[LDA (VWN)] CuUP2 in I4/mmm: magnetization M = 0.37 μB/atom; vs lab value: net moment = 0.245 μB/atom (by magnetic measurements, on a single crystal)
[DFT (PBEsol)] Ru2Y2O7 in Fd-3m, uniaxially strained by -1.5% along [001]: magnetization M = 0.07 μB/atom
[r2SCAN meta-GGA] FeCaOTe in P21/m, ε_biax = +2% in the (001) plane, all other strains zero: magnetization M = 0.00 μB/atom
[HISS] Al4Y3GdO12 in Pm, using the GdY3Sc4O12 cell parameters: magnetization M = 0.35 μB/atom
[WC] YRuF6 in R-3m, using the RuAuF6 cell parameters: magnetization M = 0.12 μB/atom
[HISS] GdO2 in Fm-3m: magnetization M = 2.00 μB/atom
[HSE06 hybrid DFT] PtCuNi in Imma, at 4.5 GPa: magnetization M = 0.24 μB/atom
[optPBE-vdW] VHf2Se4Te2 in P3m1: magnetization M = 0.11 μB/atom